- orthorhombic VAgKF7 [Imma]: r2SCAN+U volume 17.5 Å³/atom
- trigonal RbS [P3_121]: r2SCAN+rVV10 volume 35.1 Å³/atom; vs experiment: RbS (R-3m): volume 39.38 Å³/atom (diffraction)
- LiMnTcBr6 [P312]: r2SCAN+U+rVV10 volume 25.8 Å³/atom
- I-AuBr [I41/amd]: r2SCAN+D4 volume 28.4 Å³/atom; vs experiment: volume 27.85 Å³/atom (diffraction)
- orthorhombic HfONH [Pnma]: r²SCAN volume 9.2 Å³/atom
- colquiriite-type VCaLiF6: r²SCAN volume 12.4 Å³/atom
- orthorhombic BeZnCuSe3 [C222_1]: PBE volume 20.4 Å³/atom
- monoclinic FeCl2 [C2/m]: r2SCAN+U+rVV10 volume 21.6 Å³/atom; vs experiment: FeCl2 (R-3m): volume 21.91 Å³/atom (diffraction)